Simulation summary

Crystal; Symmetry; Case; Functional; Atomic volume [A^3/atom]; experimental value
arsenic selenide; R-3m, #166; (0001) plane strained biaxially by +1.2%; r2SCAN+D3(BJ); 23.2; unstrained As2Se3 (P21/c): volume = 25.62 Å³/atom (diffraction)
SrB2C2; I4/mcm; -; PET-MAD-S 1.6 (machine-learned potential); 11.8; -
Al5As2Sb3; R-3m, #166; (11-20) plane strained biaxially by -1%; GGA-PBEsol; 20.8; -
ScAgCd2; Fm-3m, #225; (111) plane strained biaxially by +0.8%; HSEsol; 19.4; -
LiZrRhSn; F-43m, #216; -; DFT-LDA; 16.1; -
PbSnS2; R-3m, #166; -; HISS; 25.4; -
ScIr2Al3; P6/mmm; -; MACE-MPA-0 (machine-learned potential); 16.2; -
MgY2Rh2; Immm, #71; pressure: 1.5 GPa; r2SCAN meta-GGA; 20.5; -
La6As2SbBi3; C2/m; -; MACE-MPA-0 (machine-learned potential); 34.2; -
Cu2ZnZrS2Te2; Fmm2, #42; pressure: 4 GPa; HSE06 hybrid DFT; 21.8; -
Cu2SiTe2S; Cm, #8; -; r2SCAN meta-GGA; 22.8; -
rhombohedral bismuth; R-3m, #166; -; r2SCAN meta-GGA; 36.7; volume = 35.38 Å³/atom (diffraction)
LiCu3TiS4; P-43m, #215; -; r2SCAN meta-GGA; 18.2; -
CsRbAu2O4; Amm2, #38; -; optPBE-vdW; 23.7; -
K2NaH2F; Cm; +2.4% biaxial strain in the (001) plane; PET-MAD-S 1.6 (machine-learned potential); 19.1; -
CsPbSe3; P-1; -; r2SCAN meta-GGA; 38.7; -